DFT results

The (110) facet of MgTi4Rh5 (P4/mmm) (8.8 Å thin film) was studied in optPBE-vdW, where its density of states within about 0.2 eV of the Fermi level equals 0.647 states/eV per atom.
The (11-20) facet of BaZrO3 (R-3c) (11.8 Å thin film) was studied in PET-OMAD-S (machine-learned potential), where its surface energy equals 1.2 J/m².
A neutral Ni-on-Ag antisite (NiAg) (site 1 of 2) in Ag3Ni3TeO8 (C2/m) (30-atom cell, μi = μi(pure element)) was studied in r2SCAN, where its formation energy equals 0.1 eV.
Au7Cd2Ag (Cm) was studied in PET-MAD-S 1.6 (machine-learned potential), where its formation energy equals -0.1 eV per atom.
Substitutional S on the O site (SO) (site 3 of 3) in KLaTi2O6 (Amm2) (substituted fraction x = 1/24) was studied in HSE06, where its theoretical widest gap near the Fermi level equals 3.435 eV and its theoretical gap between filled and empty levels equals 3.435 eV.
The (001) surface of orthorhombic TlO4Cl (Pnma) (11.2 Å film) was studied in LDA (remark: doubtful: it includes the strain energy of another functional's geometry), where its surface energy equals 0.1 J/m².
Within PET-MAD-S 1.6 (machine-learned potential), Y3Pd3ZnCd2 (Amm2) is found to have a transverse speed of sound in a polycrystal of 1.887 km/s and an elastic Debye temperature of 229.0 K.
Within PBEsol, substitutional Ta on the Fe site (TaFe) in α-BiFeO3 (substituted fraction x = 1/6) (remark: doubtful: the cell isn't fully relaxed) is found to have a theoretical widest gap near the Fermi level of 0.849 eV and a theoretical gap between filled and empty levels of 0.000 eV.
The (11-20) surface of CaCuZnAl (R3m) (6.4 Å film) was studied in r2SCAN+D3(BJ), where its work function equals 4.0 eV.
Within r2SCAN, substitutional Hf on the Zr site (HfZr) in ZrIrPtZn (I-4m2) (substituted fraction x = 1/8) is found to have a density of states within about 0.4 eV of the Fermi level of 0.290 states/eV per atom.
The (010) facet of RbInP (C2/m) (8.3 Å thin film) was studied in optPBE-vdW, where its ionization potential equals 2.8 eV.
Within PET-OMat-S (machine-learned potential), Sc4TiAs5 (I4/m) is found to have a formation energy of -1.3 eV per atom.
The (100) surface of RbAgO2 (C2/c) (16.3 Å film) was studied in PBEsol, where its theoretical band gap equals 0.6 eV.
Within rev-vdW-DF2, Ge2SnCl8 (C2/m) is found to have a volume of 27 Å³ per atom.
Within r2SCAN, Ag substituting for Pd in LaPd (Pnma) (1 in 16) is found to have a density of states within about 0.4 eV of the Fermi level of 0.730 states/eV per atom.
NbIrCo (P63/mmc) was studied in LDA, where its density of states within about 0.2 eV of the Fermi level equals 0.800 states/eV per atom, its shear modulus (Hill average) equals 131.6 GPa, its Young's modulus (Hill average) equals 346.3 GPa, its elastic constant C11 equals 520.7 GPa, its elastic constant C12 equals 260.4 GPa and its elastic constant C13 equals 172.3 GPa.
Hf substituting for Zr in Ti3Zr2C2N3 (C2/m) (25% Hf) was studied in r2SCAN, where its density of states within about 0.4 eV of the Fermi level equals 0.311 states/eV per atom.
The (110) facet of Ag3Cu7 (P4/mmm) (6.0 Å thin film) was studied in HSE06 (remark: doubtful), where its density of states within about 0.2 eV of the Fermi level equals 0.307 states/eV per atom.
HoH3O3 (P63/m) was studied in HSE03, where its theoretical widest gap near the Fermi level equals 5.042 eV, its theoretical gap between filled and empty levels equals 5.042 eV and its largest spin moment on one atom equals 3.943 μB.
Within HSE12s, substitutional Pb on the Ag site (PbAg) (next to 4 Ag, 5 Co and 3 Cu) in Co2Ag2Cu3 (Cm) (substituted fraction x = 1/10) (remark: doubtful: the run may have ended in a false, metastable or unconverged electronic or spin state) is found to have a spin polarisation near the Fermi level of -10.93 %, a net spin moment of the cell of 19.89 μB and a largest spin moment on one atom of 2.080 μB.
Within HSE06, the (100) facet of Rb2MnHgCl6 (Fm-3m) (14.4 Å thin film) (remark: not the ground state) is found to have a theoretical band gap of 1.9 eV.
The (100) facet of SnSeTe (C2/m) (5.8 Å thin film) was studied in PBEsol, where its electron affinity equals 5.5 eV.
Substitutional Al on the Ge site (AlGe) (next to 2 Ge and 2 Sn) in Sn5Ge5Si2 (Pm) (substituted fraction x = 1/10) was studied in HSE06 (remark: doubtful: it includes the strain energy of another functional's geometry), where its substitution energy equals 0.3 eV.
Within HISS, substitutional Sb on the Ni site (SbNi) (site 2 of 2) in alpha-NiMoO4 (C2/m) (substituted fraction x = 1/4) (remark: doubtful) is found to have a theoretical widest gap near the Fermi level of 1.434 eV. Experimentally, undoped NiMoO4 (monoclinic alpha-NiMoO4, C2/m) has a band gap of 2.35 eV (powder, UV-Vis absorption).
Substitutional In on the Cd site (InCd) in Cu2CdGeTe4 (I-42m) (substituted fraction x = 1/5) was studied in LDA (remark: doubtful: it includes the strain energy of another functional's geometry), where its substitution energy equals 0.2 eV.
Within HISS, a neutral Tl vacancy defect (VTl) in Fr2NaTlF6 (Fm-3m) (40 atoms/cell) (remark: doubtful: the cell's symmetry or starting geometry may have kept it from a lower structure) is found to have a theoretical gap between filled and empty levels of 0.068 eV and a largest spin moment on one atom of 0.361 μB.
Substitutional Ta on the W site (TaW) (next to 4 Mo and 4 W) in NbW2Mo (F-43m) (substituted fraction x = 1/16) was studied in r2SCAN, where its substitution energy equals -0.2 eV.
Within revM11, substitutional As on the Se site (AsSe) (site 1 of 3) in W2SSe3 (Pmm2) (substituted fraction x = 1/12) (remark: doubtful) is found to have a net spin moment of the cell of 0.500 μB and a largest spin moment on one atom of 0.121 μB.
Within LDA, neutral interstitial Ta (Ta_i) in Ba3Sc2TaO9 (P-3m1) (30-atom cell, μi = μi(pure element)) (remark: doubtful: it includes the strain energy of another functional's geometry) is found to have a formation energy of 0.1 eV.
Hf2IrCo2 (P4/mbm) was studied in PBEsol, where its formation energy equals -0.5 eV per atom.
Within PBEsol, substitutional Se on the Al site (SeAl) in monoclinic AlNbO4 (substituted fraction x = 1/6) is found to have a lattice constant a of 12.21 Å, a lattice constant b of 3.831 Å, a lattice constant c of 6.493 Å, a mean distance from the doped site to its 6 nearest neighbours of 2.157 Å and a change in volume per atom of 3.130 %.
A neutral Ge vacancy defect (VGe) (next to 1 Ge, 1 Si and 2 Sn) in SnGe5Si8 (Cm) (42 atoms/cell) was studied in r2SCAN, where its mean outward shift of the defect site's first shell of neighbours equals -0.286 Å and its largest shift of a host atom equals 0.477 Å.